Simulation summary

Within GGA-PBE, the (001) facet of silver (Ag) (16.2 Å thick) (remark: doubtful: it includes the strain energy of another functional's geometry) is found to have a surface energy per unit area of 0.9 J/m^2. Measurements on Ag (Fm-3m) find a mean surface energy of 1.14 J/m².

A nanosheet of NbSSe [P6₃mc] (3-layer) was studied in SCAN (remark: doubtful), where its work function φ equals 6.0 eV.

Within MACE-MPA-0 (machine-learned potential), P substituting for N (next to 1 Hf and 5 Ti) in TiHfCN [P4mm] (1 in 8) is found to have a substitutional energy of 2.8 eV.

the (010) NbWMo₂ surface [Cmm2] (9.1 Å thick) was studied in GGA-PBEsol (remark: doubtful: it includes the strain energy of another functional's geometry), where its surface energy per unit area equals 3.2 J/m^2.

Within GGA-PBE, a (110) film of HgTe (about 7 Å thick, with S for the outermost Te) is found to have an ionization potential (IP) of 5.6 eV.

Within DFT-LDA, Sb_Si in Mg₂SnSiN₄ [I4̄] (substituted fraction x = 1/4) (remark: doubtful) is found to have a substitutional energy of 5.4 eV.

the (010) AlGa₅As₆ surface [Cm] (18.3 Å thick) was studied in DFT-LDA, where its ionization potential (IP) equals 5.0 eV.

α-hafnium nitride bromide was studied in r²SCAN+rVV10, where its volume per atom equals 21 Å3/atom. Experimentally, HfNBr (Pmmn) has a volume of 21.12 Å³/atom (diffraction).

the (112̄0) ordered GaP₀.₂₅As₀.₇₅ surface [R3m] (8.0 Å thick) was studied in GGA-PBEsol (remark: doubtful: it includes the strain energy of another functional's geometry), where its surface energy per unit area equals 0.7 J/m^2.

Within GGA-PBEsol, Ag2ReTcO8 [I-4] (remark: doubtful: it includes the strain energy of another functional's geometry) is found to have a mixing energy relative to AgTcO₄ and AgReO₄ in the I41/a structure of 0.067 meV per atom.

Within GGA-PBEsol, neutral In_Al in InAlO₃ [P6₃/mmc] (30-atom supercell, elemental reference states) is found to have an E_form of 4.0 eV.

Neutral Te_Se (site 1 of 2) in W₂SSe₂Te [P3m1] (24-atom supercell, elemental reference states) was studied in r²SCAN+D3(BJ), where its E_form equals 0.9 eV.

zinc-blende gallium nitride was studied in PBEsol+D3(BJ), where its longitudinal wave velocity of the polycrystalline aggregate equals 7.542 km/s, its transverse elastic wave velocity in the polycrystal equals 4.072 km/s and its Θ_D (elastic) equals 596.5 K. When GaN (P63mc) is measured, the longitudinal speed of sound is 7.799 km/s (single crystal, average of measured single-crystal elastic constants) and the transverse speed of sound is 4.444 km/s (single crystal, average of measured single-crystal elastic constants). When GaN (wurtzite, P63mc) is measured, the Debye temperature is 600 K.

Within DFT-LDA, ordered Mg₀.₅Hg₀.₅Te [R3m] (remark: doubtful: it includes the strain energy of another functional's geometry) is found to have a formation energy per atom of -0.5 eV atom⁻¹.

Within r²SCAN+SOC, neutral V_Ti (site 2 of 2) in HfZrTi₂N₄ [I4̄m2] (simulation box of 32 atoms) is found to have a density of electronic states g(E) within roughly 0.4 eV on either side of the Fermi level of 0.359 states/eV per atom.

the (112̄0) Cu₂GaInO₄ surface [P3̄m1] (4.7 Å thick) was studied in GGA-PBEsol, where its mean NN distance equals 1.863 Å, its slab thickness between the outermost nuclei equals 3.296 Å and its minimum atomic pair distance r_min equals 1.798 Å.

Within PET-OMat-S (machine-learned potential), neutral Geᵢ in Ge₃C [P3m1] (in the germanium-rich limit, using a cell of 32 atoms) is found to have an E_form of 2.5 eV.

Within DFT-LDA, cubic indium germanate is found to have an a of 9.686 Å.

Within GGA-PBE, neutral Oᵢ in ε-dititanium nitride (simulation box of 24 atoms) is found to have a largest displacement magnitude among host-lattice atoms of 0.209 Å.

Within DFT-LDA, neutral V_Hg in CeHgO₃ [R32] (simulation box of 30 atoms) (remark: doubtful: the moment doesn't fit the electron count, so bands are partly filled on this k-mesh) is found to have a net spin magnetization integrated over the cell of 0.991 Bohr magnetons and a maximum atom-resolved spin moment of 0.191 Bohr magnetons.

Within PBE+D3(BJ), ordered Cd₀.₅Mg₀.₅Cl₂ [C2/m] is found to have a mean interlayer distance of 5.864 Å.

Within GGA-PBE, the (11-20) surface of WTiC2 [R-3m] (6.1 Å film) is found to have a work function φ of 4.2 eV.

Within r2SCAN meta-GGA, Te_Sb in Ga₃PAsSb [P3m1] (Te doping level: 11.1%) (remark: doubtful) is found to have a density of electronic states g(E) within roughly 0.4 eV on either side of the Fermi level of 0.076 states/eV per atom.

Within GGA-PBEsol, tungsten mononitride (WN) [P6₃mc] is found to have a formation energy per atom of -0.3 eV atom⁻¹. Measurements on WN (δ, WC-type, P-6m2) find a formation enthalpy of -24.5 kJ/mol (298 K).

the (112̄0) Li₂BiNbO₆ surface [R3̄] (10.3 Å thick) was studied in GGA-PBE, where its calculated energy gap equals 1.2 eV.

Within GGA-PBEsol, the (010) ordered Hf₁.₅Ti₀.₅N surface [Amm2] (15.0 Å thick) is found to have a surface energy per unit area of 2.6 J/m^2.

Within GGA-PBE, the (100) surface of RuNiGeSi [P21] (14.0 Å film) is found to have a work function φ of 4.3 eV.

the (100) NbV surface [Cmmm] (9.6 Å thick) was studied in GGA-PBE, where its mean NN distance equals 2.597 Å, its slab thickness between the outermost nuclei equals 7.847 Å and its minimum atomic pair distance r_min equals 2.507 Å.

molybdomenite (lead selenite) was studied in vdW-DF2, where its calculated direct band gap equals 2.495 eV. In experiments on it, the band gap is 3.17 eV.

Within GGA-PBEsol, the (112̄0) In₂NP surface [R3m] (7.6 Å thick) is found to have an ionization potential (IP) of 5.2 eV.

Within rev-vdW-DF2, a nanosheet of H₄SnN₂F₂ [C2/m] (2-layer) is found to have an ionization potential (IP) of 6.2 eV.

Within SevenNet-l3i5 (machine-learned potential), Ge substituting for Al (site 1 of 2) in ZnAl2Se4 [I-4] (1 in 10) is found to have a substitutional energy of 1.9 eV.